DFT results

According to DFT (r2SCAN), Ti2PbO5 in C2, No. 5 has a lowest optical phonon at the zone centre (negative if imaginary) of -44.71 cm⁻¹.
At the DFT (LDA) level, GaCa2Sr in P4/mmm, No. 123 (remark: doubtful) shows a mean Fermi velocity of 3.236 10⁵ m/s.
At the optB88-vdW level, BaSr3O4 in Pm-3m (+1% biaxial strain in the (001) plane) (remark: without LO-TO splitting) shows a highest zone-center phonon of 317 cm-1.
According to DFT (r2SCAN), Ag6As2O6SeS in R3, No. 146 has a volume of 18 Å³/atom.
At the DFT (r2SCAN) level, SnMgPAs in I212121, No. 24 shows a volume of 26 Å³/atom.
According to vdW-DF, BaY2O4 in Cmcm has a calculated smallest direct gap of 3.051 eV.
At the MACE-MPA-0 (machine-learned potential) level, NiRhHg3Mg in C2/m, No. 12 (at 8 GPa) shows a volume of 19 Å³/atom.
At the DFT (PBEsol) level, Sr2AsBr in R-3m, No. 166 (+3.6% biaxial strain in the (0001) plane) (remark: without LO-TO splitting) shows a highest zone-center phonon of 144 cm-1.
According to DFT (PBEsol), GaSrBa in F-43m, No. 216 has an elastic Debye temperature of 160.3 K.
At the PET-OMAD-S (machine-learned potential) level, SiGe5 in P63mc shows a shear modulus (Hill average) of 43.87 GPa, a Young's modulus (Hill average) of 109.0 GPa, an elastic constant C11 of 132.9 GPa, an elastic constant C12 of 44.62 GPa, an elastic constant C13 of 32.86 GPa and an elastic constant C33 of 147.2 GPa.
According to PET-OMat-S (machine-learned potential), NiHgF6 in R-3 has an elastic constant C44 of 16.22 GPa, a Poisson's ratio (Hill average) of 0.379, a longitudinal speed of sound in a polycrystal of 2.473 km/s, a transverse speed of sound in a polycrystal of 1.092 km/s and an elastic Debye temperature of 153.7 K.
According to SevenNet-0 (machine-learned potential), Al2YGe2 in P-3m1, No. 164 has a volume of 21 Å³/atom. Experiment gives Al2YGe2 (P-3m1) a volume of 20.52 Å³/atom (diffraction).
According to DFT (LDA), Al2GaScN4 in Cm, No. 8 (-3% uniaxial strain along [001], other dimensions held) has a calculated smallest direct gap of 3.599 eV.
At the MACE-MPA-0+D3(BJ) (machine-learned potential) level, Bi2OS2 in P4/nmm, No. 129 (+1.5% biaxial strain in the (110) plane) shows a volume of 22 Å³/atom.
According to DFT (PBEsol), Mg2La3ScZr2O2 in Fmmm has a volume of 21 Å³/atom.
According to PET-MAD-S 1.6 (machine-learned potential), K2NaF3 in I4/mmm, No. 139 has a formation energy of -2.9 eV/atom.
According to r2SCAN+rVV10, Tl3Ca3SeS2Cl3 in Cm, No. 8 (+2% uniaxial strain along [100], other dimensions held) has a mean distance to the nearest neighbour of 2.853 Å, a shortest distance from Se to its first shell of neighbours of 2.920 Å and a longest distance from Se to its first shell of neighbours of 3.067 Å.
According to DFT (r2SCAN), A15 IrMo3 (at 7.5 GPa) has a volume of 15 Å³/atom.
According to DFT (PBEsol), ZnPdYLa in Amm2, No. 38 has a formation energy of -0.5 eV/atom.
At the DFT (PBEsol) level, ZrNa2Cs2S3Se in P1, No. 1 (on the lattice of Cs2Ag2ZrS3Se) shows a mean distance to the nearest neighbour of 2.679 Å and a mean distance from the Na site to its 4 nearest neighbours of 2.697 Å.
According to SevenNet-0 (machine-learned potential), B20 RuGe in P213 (+1% uniaxial strain along [110]) (remark: without LO-TO splitting) has a highest zone-center phonon of 224 cm-1.
At the DFT (PBEsol) level, LiK2Cs3Sb2 in R-3m, No. 166 shows a formation energy of -0.5 eV/atom.
According to DFT (PBEsol), Cs2ZnCl4 in I4/mmm has a volume of 30 Å³/atom.
At the DFT (PBEsol) level, RuNbTi in I4mm, No. 107 shows a formation energy of -0.4 eV/atom.
According to PET-MAD-S 1.6 (machine-learned potential), rock salt ZnO (-0.75% uniaxial strain along [001]) has an energy relative to the unstrained cell of 0.226 meV/atom and a uniaxial stress, positive in tension of -1.062 GPa.
At the DFT (PBEsol) level, FePtNi2 in P4/mmm, No. 123 shows a magnetic moment of 1.2 μB/atom.
According to PET-MAD-S 1.6 (machine-learned potential), ordered Sn0.25Ge1.75C in P3m1, No. 156 (+1% uniaxial strain along [11-20]) has an energy relative to the unstrained cell of 0.889 meV/atom and a uniaxial stress, positive in tension of 1.793 GPa.
According to LAK, Rb2SeI4 in I4/mmm, No. 139 has a volume of 47 Å³/atom.
According to PET-OMat-S (machine-learned potential), CsLiCdTe2 in I-4m2 has a volume of 35 Å³/atom.
According to DFT (PBEsol), Ti2CAs in R-3m, No. 166 has a resistivity at 300 K of 66 μΩ cm.
At the hybrid DFT (HSE06) level, Al7N3Sb4 in R3 shows an electron effective mass of 0.41 m_e.
At the PET-MAD-S 1.6 (machine-learned potential) level, BaSbAs in Amm2, No. 38 (remark: without LO-TO splitting) shows a highest zone-center phonon of 210 cm-1.